Computed values

DFT-PBEsol predicts that CrCdSTe in P3m1 (on the lattice of CrMnSTe) has a nearest-neighbor distance averaged over all atoms of 2.460 Å and a mean distance between the cadmium site and the 7 closest atoms of 2.731 Å.
DFT-PBE gives rhombohedral barium metatitanate (+0.8% biaxial strain in the (10-10) plane) a lattice constant c of 7.154 Å, a ρ_calc of 5.666 g/cc, a nearest-neighbor distance averaged over all atoms of 2.054 Å, a distance from oxygen to the closest atom in its first coordination shell of 1.856 Å, a longest O bond length in the first coordination shell of 1.899 Å and an ε_zz (z normal to the (10-10) plane) of -0.639 %. Experimentally, unstrained BaTiO3 (R3m) has a = 5.655, c = 6.955 Å (diffraction). Experimentally, unstrained BaTiO3 (tetragonal, P4mm) has a density of 6.02 g/cm³ (calculated from crystal structure).
DFT-PBEsol gives Y3ReB7 in Cmcm (-1.6% biaxial strain in the (001) plane) an atomic volume of 11 Å³ per atom. Measurements on unstrained Y3ReB7 (Cmcm) find a volume of 11.98 Å³/atom (diffraction).
DFT-PBE predicts that tetragonal AgIn in P4/mmm (-0.5% biaxial strain in the (100) plane) has a min. optical phonon freq. at Γ (imag. as negative) of 66.90 cm-1.
DFT-PBEsol gives β-manganese(IV) oxide in P42/mnm (+1.5% uniaxial strain along [110]) a density of states within about 0.2 eV of the Fermi energy of 0.251 states/eV per atom, a largest on-site spin moment of 2.168 μ_B, a ΔE vs. the undeformed cell of 2.856 meV atom⁻¹ and a uniaxial tensile stress (negative in compression) of 6.688 GPa. When unstrained MnO2 (rutile, P42/mnm) is measured, the ordered moment is 2.34 μB (for Mn, neutron scattering).
MS2 gives hexagonal tantalum(III) nitride in P-6m2 (on the lattice of WN) a density of states within about 0.2 eV of the Fermi energy of 0.026 states/eV per atom.
DFT-PBE gives Bi4Te2Se in R-3m (remark: doubtful: it includes the strain energy of another functional's geometry) an E_form of -0.2 eV atom⁻¹.
DFT-r2SCAN gives trigonal AuCuSnBi in P3m1 (-1% biaxial strain in the (11-20) plane) a density of states within about 0.2 eV of the Fermi energy of 0.418 states/eV per atom, an average Fermi velocity of 8.437 10⁵ m/s, a ΔE vs. the undeformed cell of 1.609 meV atom⁻¹ and a mean in-plane normal stress in the tension-positive convention of -1.093 GPa.